| crystal | symmetry | system | observed | method | remark | result |
|---|---|---|---|---|---|---|
| orthorhombic MnIr5Hf2 | Amm2 | - | - | r2SCAN | - | net magnetic moment 0.5 μB/atom |
| C16H4Cl4N4 | P-1 | +0.5% biaxial strain in the (010) plane | - | HSE06+D3(BJ) | - | computed band gap 2.3 eV |
| cubic CoTi | Pm-3m | - | - | PBEsol | doubtful | net magnetic moment 0.3 μB/atom |
| La2Zr2O7 | Fd-3m | -1.2% biaxial strain in the (111) plane | - | r2SCAN | - | computed band gap 4.5 eV |
| Cd3S2Se | P-4m2 | - | - | PBEsol | - | computed smallest direct gap 0.733 eV |
| trigonal PtSn2TaTe8 | P3m1 | - | - | BEEF-vdW | doubtful: it includes the strain energy of another functional's geometry | formation energy -0.1 eV/atom |
| tetragonal Ru2MoTi | P4/mmm | +1.6% biaxial strain in the (100) plane | - | LDA | doubtful: the average over energy may be far from the value at the Fermi level itself, and can even change the other way | density of states within about 0.2 eV of the Fermi level 0.796 states/eV per atom |
| trigonal NbZr2Hf2S10 | P3m1 | at 1.5 GPa | - | HSE06+D3(BJ) | - | density of states within about 0.4 eV of the Fermi level 0.128 states/eV per atom |
| trigonal Eu2H3Cl | P-3m1 | - | - | r2SCAN | - | formation energy -1.2 eV/atom |
| rhombohedral SnZrMg2O6 | R3 | - | - | TPSS | - | formation energy -2.7 eV/atom |
| monoclinic Rh6Ru2Cr | C2/m | - | - | PBEsol | - | formation energy 0.0 eV/atom |
| tetragonal Al2BeSiN4 | I-42m | - | - | HSE06 | - | bulk modulus 223 GPa |
| CO2-III | Cmce | - | - | r2SCAN-L | - | mean electron effective mass 0.74 m_e |
| hexagonal Ag2Sr2PSb | P-6m2 | at 2 GPa | - | HSE06 | - | computed band gap 0.4 eV |
| BiInSnTe4 | - | isolated sheet | - | GW (G0W0 from PBE) | - | computed smallest direct gap 1.050 eV |
| tetragonal Mo4TaNb3 | P4/mmm | - | - | LDA | - | volume 16 Å³/atom |
| Nb2S3Te | - | sheet | - | LDA (VWN) | - | density of states within about 0.2 eV of the Fermi level 0.844 states/eV per atom |
| tetragonal LaSe2 (lanthanum diselenide) | P4/nmm | - | LaSe2 (P21/c): band gap 1.06 eV (film, optical transmission) | HSE06 | - | computed band gap 0.0 eV |
| tetragonal Ga5OsU | P4/mmm | - | - | HSE06 | - | computed band gap 0.0 eV |
| InBi | P4/nmm | +2.4% biaxial strain in the (110) plane, other dimensions held | - | r2SCAN+D3(BJ) | doubtful: the k-mesh, or the interpolation on it, may be too coarse | density of states within about 0.2 eV of the Fermi level 0.256 states/eV per atom; mean Fermi velocity 5.475 10⁵ m/s |
| tetragonal Mn2NbZr | P4/mmm | - | - | LDA | - | density of states within about 0.2 eV of the Fermi level 0.901 states/eV per atom; largest spin moment on one atom 0.000 μB |
| tetragonal Al4Ru5Nb | P4/mmm | at 6 GPa | - | MS-B86bl | - | volume 14 Å³/atom |
| rhombohedral Au3Pt5 | R-3m | - | - | EAM (force field) | - | elastic constant C44 37.11 GPa; Poisson's ratio (Hill average) 0.421; longitudinal speed of sound in a polycrystal 3.705 km/s; transverse speed of sound in a polycrystal 1.370 km/s; elastic Debye temperature 184.9 K |
| tetragonal Al3Ni4W | I4/mmm | -2% uniaxial strain along [001] | - | r2SCAN | - | density of states within about 0.2 eV of the Fermi level 0.459 states/eV per atom; energy relative to the unstrained cell 2.198 meV/atom; uniaxial stress, positive in tension -3.190 GPa |